Calculations on rock-salt lanthanum arsenide(110) (11.0 Å thick) with r²SCAN yield a surface energy of 1.24 J/m².

With LDA, we obtain for a sheet of 2H-TaS2 [P63/mmc] (1 layer) a work function of 6.17 eV. In experiments on TaS2 (P63/mmc), the work function is 5.6 eV.

With PBE, we obtain for a neutral Zr-on-Mo antisite in ZrMoS4 [P-6m2] (24-atom cell, from the pure elements) (remark: doubtful: it includes the strain energy of another functional's geometry) a formation energy of -1.21 eV.

With PBE, we obtain for PtCu(11$\bar{2}$0) [P$\bar{6}$m2] (8.2 Å thick) a density of states within about 0.2 eV of the Fermi level of 0.844 states/eV per atom.

With EAM (force field), we obtain for AlCu(100) [C2/m] (8.6 Å thick) a surface energy of 1.22 J/m².

Calculations on LaAlFe$_{2}$O$_{6}$ [R32] with PBEsol yield a formation energy of -2.12 eV per atom.

Calculations on t-lanthanum vanadate(110) (5.3 Å thick) with HSE06 yield a calculated smallest direct gap of 4.885 eV.

Calculations on RuIr [P4/mmm] with PBE yield a bulk modulus of 333 GPa.

Calculations on a Sb-on-Si substitution in zinc-blende SiGe [F$\bar{4}$3m] (site fraction 1/16) with PBE yield a substitution energy of 0.89 eV.

With PW91, we obtain for Pt$_{3}$Ge$_{2}$ [Cmcm] a density of states within about 0.4 eV of the Fermi level of 0.377 states/eV per atom.

With PBE, we obtain for α-calcium hydride a lattice constant a of 5.902 Å, a lattice constant b of 3.571 Å, a lattice constant c of 6.766 Å, a density of 1.961 g/cm³, a mean distance to the nearest neighbour of 2.291 Å and a shortest distance between two atoms of 2.243 Å. Measurements on CaH2 (Pnma) find a = 5.925, b = 3.581, c = 6.776 Å (diffraction, on the paper's own axes) and a density of 1.9 g/cm³ (orthorhombic, calculated from unit cell).

Calculations on Ga$_{3}$Al$_{3}$As$_{2}$P$_{4}$ [Cm] with GFN1-xTB (tight binding) yield a bulk modulus of 63 GPa.